First-principles data

formula, space group, case, functional, volume [Å³ per atom], lab value
MgNbRh₂, P4/mmm, -, PET-OMat-S (machine-learned potential), 15.9, -
Au₂HgSiS₂Se₂, C2, -, rev-vdW-DF2, 23.9, -
Na2ZnSiS4, I-4, -, PET-OMAD-S (machine-learned potential), 21.7, -
CB₄Cl₆O, R3m, at 3 GPa, PET-OMat-S+D3(BJ) (machine-learned potential), 18.0, "CB4Cl6O (R3m) at ambient pressure: volume 22.69 Å³/atom (292 K, diffraction)"
CaAuMgSi2, I-4m2, -, DFT (r2SCAN), 19.3, -
ferruccite (NaBF4), Cmcm, at 4.5 GPa, PBE0, 10.8, NaBF4 (Cmcm) at ambient pressure: volume 12.11 Å³/atom (diffraction)
Ti2VC2, R-3m, -, r2SCAN+D3(BJ), 11.2, -
ScGaAlN₃, P3m1, +1.5% biaxial strain in the (0001) plane, vdW-DF-C09, 10.0, -
MgWRh₂, P4/mmm, +4.5% biaxial strain in the (100) plane, hybrid DFT (HSE06), 15.6, -
Ge₂Si, P3̄m1, +0.75% biaxial strain in the (0001) plane, MS2, 22.1, -
SrCaPt₂Al, Imm2, -, DFT (r2SCAN), 22.6, -
Hf₂TiS₆, P3̄m1, -1% biaxial strain in the (0001) plane, MACE-MPA-0+D3(BJ) (machine-learned potential), 20.4, -
GdSnO, C2/m, -, DFT (r2SCAN), 21.2, -
Cu₃Sn, P6₃/mmc, +3% biaxial strain in the (11-20) plane, hybrid DFT (HSE06), 15.0, "unstrained Cu3Sn (Cmcm): volume 14.28 Å³/atom (293 K, diffraction)"
HfZrSnSe₆, P312, -0.5% biaxial strain in the (0001) plane, r2SCAN+D3(BJ), 25.8, -
stannite-type silver zinc tin sulfide, -, -, DFT (r2SCAN), 22.9, -
WPd₃, P6₃/mmc, -, DFT-PBEsol, 14.6, -
Pd3Ag, Pm-3m, -2.25% biaxial strain in the (001) plane, DFT (r2SCAN), 15.2, -
K₂BaO₂, P3̄m1, -, BEEF-vdW, 23.4, -
Rh₃CuAl₂, P4/mmm, -, hybrid DFT (HSE06), 13.0, -
Zr4N3, R-3m, -, DFT-PBEsol, 13.5, -
RuRh2Pt, I4/mmm, -, MACE-MPA-0 (machine-learned potential), 14.4, -
ScIrSi, P6̄2m, -, SevenNet-l3i5 (machine-learned potential), 15.9, -
PdTl₂F₆, Fm3̄m, -, hybrid DFT (HSE06), 18.9, -